First-principles data

Crystal & Symmetry & Method & Result & experiment \\
\hline
tetragonal Y5Ir2Pd intermetallic & I4/mcm & DFT (r2SCAN) & ω_p 2.04 eV; root mean square (RMS) electron velocity on the Fermi surface 2.03 ×10⁵ m/s; product of electrical resistivity ρ and carrier mean free path λ 26.7 ×10⁻¹⁶ Ω m²; minimum plasma frequency 1.88 eV; largest intraband plasma frequency 2.11 eV; electrical resistivity times electron mean free path (ρ·λ) for transport along the best axis 25.0 ×10⁻¹⁶ Ω m² & - \\
monoclinic sodium gold phosphide (NaAuP2) & C2/c & DFT (r2SCAN) & number of 5d electrons per gold atom in filled states 9.6; occupied Au 5d band centre relative to the VBM -4.56 eV; number of 3p electrons per phosphorus atom in filled states 3.7; occupied P 3p band centre relative to the VBM -3.97 eV & - \\
Nb4GaGe & P4/mcc & DFT (r2SCAN) & density of states at the Fermi level 0.62 per eV per atom & - \\
monoclinic rubidium magnesium uranium telluride (Rb2MgUTe4) & P2/m & r2SCAN+rVV10 & mean atomic volume 36 Å3/atom & - \\
orthorhombic Hf3Co2Cu intermetallic & Cmmm & DFT (r2SCAN) & d_NN(Hf–Co) 2.74 angstrom; d_NN(Hf–Cu) 2.76 angstrom & - \\
monoclinic iron germanide (Fe3Ge4) & C2/m & DFT (r2SCAN) & C11 218 GPa; C12 51.3 GPa; C13 55.8 GPa; C22 156 GPa; C23 95.4 GPa; C33 201 GPa & - \\
orthorhombic Sc2Ru3Al intermetallic & Cmmm & DFT (r2SCAN) & mean atomic volume 15 Å3/atom & - \\
orthorhombic LiSr2Pt2Al intermetallic & Ibam & DFT (r2SCAN) & formation enthalpy -0.8 eV atom⁻¹ & - \\
monoclinic C16H12Cl4N2O2 & C2/c & r2SCAN+rVV10 & electron effective mass for density of states calculations 1.7 mₑ; N_c at 300 K 5.6e+19 cm⁻³; energy distance from the lowest conduction band to the next 0.23 eV; m_h* 13 mₑ; DOS effective mass m*_DOS (holes) 8.8 mₑ; effective DOS N_v (T = 300 K) 6.6e+20 cm⁻³ & - \\
orthorhombic CdBiSe2Br & Pnma & r2SCAN+rVV10 & number of 6s electrons per bismuth atom in filled states 1.9; occupied Bi 6s band centre relative to the VBM -10.04 eV; number of 6p electrons per bismuth atom in filled states 2.3; number of 4d electrons per cadmium atom in filled states 10; occupied Cd 4d band centre relative to the VBM -7.86 eV; number of 4p electrons per selenium atom in filled states 4.7 & - \\
trigonal V2TaSe4S2 & P3m1 & r2SCAN+rVV10 & ω_p 1.27 eV; root mean square (RMS) electron velocity on the Fermi surface 2.39 ×10⁵ m/s; product of electrical resistivity ρ and carrier mean free path λ 83.5 ×10⁻¹⁶ Ω m²; minimum plasma frequency 0.28 eV; largest intraband plasma frequency 1.54 eV; electrical resistivity times electron mean free path (ρ·λ) for transport along the best axis 57.5 ×10⁻¹⁶ Ω m² & - \\
orthorhombic calcium tin sulfide (Ca2Sn2S5) & Cmc2_1 & r2SCAN+rVV10 shifted to the HSE06 gap & refractive index along the a axis at 589 nm 2.70; refractive index along the b axis at 589 nm 2.72; refractive index at 589 nm for light polarized along c 2.89 & - \\
cubic nickel thorium fluoride (NiThF6) & Fm-3m & r2SCAN+U & largest sphere-integrated spin magnetisation 1.76 μ_B & - \\
monoclinic ytterbium dioxide (YbO2) & C2/m & r2SCAN shifted to the HSE06 gap & direct absorption onset at α = 1 μm⁻¹ 4.52 eV; theoretical energy difference ΔE (absorption onset minus band gap) 0.06 eV; direct absorption onset at α = 10 μm⁻¹ 4.69 eV; α at 589 nm (direct transitions only) 0.00 per μm; limiting efficiency of a 0.5-micrometre-thick solar cell based on the direct absorption spectrum 0.0 % & - \\
Sr3PaO6 & R-3 & DFT (r2SCAN) & ρλ along the worst axis 112 ×10⁻¹⁶ Ω m²; transport spin polarization -100 % & - \\
alpha-V4As3 & Cmcm & DFT (r2SCAN) & number of 3d electrons per vanadium atom in filled states 4.0; mean energy of the filled vanadium 3d states measured from the Fermi level -1.98 eV; number of 4s electrons per arsenic atom in filled states 1.6; mean energy of the filled arsenic 4s states measured from the Fermi level -11.94 eV; number of 4p electrons per arsenic atom in filled states 3.8; mean energy of the filled arsenic 4p states measured from the Fermi level -4.11 eV & - \\
monoclinic AcRbSiS4 & P2_1/m & r2SCAN+rVV10 shifted to the HSE06 gap & long-wavelength index of refraction 2.11; clamped-ion dielectric permittivity ε(∞) 4.44; refractive index at 589 nm 2.18; optical anisotropy Δn in the long-wavelength limit 0.057; Δn at 589 nm 0.067; Abbe value 23 & - \\
orthorhombic RhY2SbO7 & Imma & r2SCAN shifted to the HSE06 gap & refractive index along the a axis at 589 nm 2.21; refractive index along the b axis at 589 nm 2.13; refractive index at 589 nm for light polarized along c 2.13 & - \\
rhombohedral V3W3Al2 intermetallic & R32 & DFT (r2SCAN) & shear modulus 95.8 GPa; Young's modulus 250 GPa; transverse contraction ratio 0.31; D_calc 10.9 g/cm³; bulk modulus (K) 217 GPa; universal elastic anisotropy (A_U) 0.43 & - \\
tetragonal manganese phosphide (Mn5P4) & I4/m & DFT (r2SCAN) & C11 84.9 GPa; C12 19.5 GPa; C13 22.3 GPa; C33 97.3 GPa; C44 58.5 GPa; C66 60.9 GPa & - \\
tetragonal copper zinc zirconium sulfide (Cu2ZnZrS4) & I-42m & DFT (r2SCAN) & number of 3d electrons per copper atom in filled states 9.7; occupied Cu 3d band centre relative to the VBM -1.60 eV; number of 3d electrons per zinc atom in filled states 10; occupied Zn 3d band centre relative to the VBM -7.03 eV; number of 4d electrons per zirconium atom in filled states 2.6; number of 3p electrons per sulfur atom in filled states 4.9 & - \\
tetragonal KZnIn6 intermetallic & P4/mmm & DFT (r2SCAN) & zz component of the K electric-field-gradient tensor in its principal axis system 0.26 ×10²¹ V/m²; EFG asymmetry parameter η at the K site 0.00; size of the K NMR quadrupolar coupling C_Q 0.376 MHz; highest K NQR frequency 0.188 MHz; zz component of the Zn electric-field-gradient tensor in its principal axis system 0.09 ×10²¹ V/m²; EFG asymmetry parameter η at the Zn site 0.00 & - \\
C18H16ClNO & P21 & r2SCAN+rVV10 & mean atomic volume 10 Å3/atom & - \\
WMo3Te2Se4S2 & P3m1 & r2SCAN+rVV10 & Pugh's ductility index (B/G) 1.47; P-wave velocity V_P 3.65 km/s; transverse wave speed c_T 2.18 km/s; Debye velocity 2.41 km/s; Debye temp. 260 K; glass limit of κ_lat 0.58 W m⁻¹ K⁻¹ & - \\
monoclinic yttrium tantalum gallium nitride (Y2Ta4Ga3N3) & C2/c & DFT (r2SCAN) & mean atomic volume 15 Å3/atom & - \\
rhombohedral SnSbSe3 & R3m & r2SCAN+rVV10 & bulk elastic modulus 39 GPa & - \\
orthorhombic yttrium scandium boride (YScB4) & Immm & DFT (r2SCAN) & smallest boron–boron separation d_min 1.86 angstrom; d_NN(Sc–B) 2.62 angstrom; d_NN(Y–B) 2.62 angstrom & - \\
Cs2CuCmBr6 & Fm-3m & r2SCAN+rVV10 & E_above_hull 29 meV per atom; atomization energy per atom 3.60 eV atom⁻¹; D_calc 5.31 g/cm³; total magnetization 0.00 μB per formula unit; energy of formation including the spin-orbit interaction -1.717 eV atom⁻¹ & - \\
orthorhombic chromium manganese boride (CrMnB2) & Amm2 & DFT (r2SCAN) & mean atomic volume 8 Å3/atom & - \\
orthorhombic SrCd2 intermetallic & Imma & DFT (r2SCAN) & mean atomic volume 29 Å3/atom & volume 28.46 Å³/atom (diffraction) \\
SrSnO2 & Pmmn & r2SCAN+rVV10 shifted to the HSE06 gap & direct absorption onset at α = 10 μm⁻¹ 1.90 eV; limiting efficiency of a 0.5-micrometre-thick solar cell based on the direct absorption spectrum 23.6 % & - \\
orthorhombic La2Au5Al3 intermetallic & Ibam & DFT (r2SCAN) & real part of the dielectric function at 633 nm -8.4; imaginary part of the dielectric function at 633 nm 11 & - \\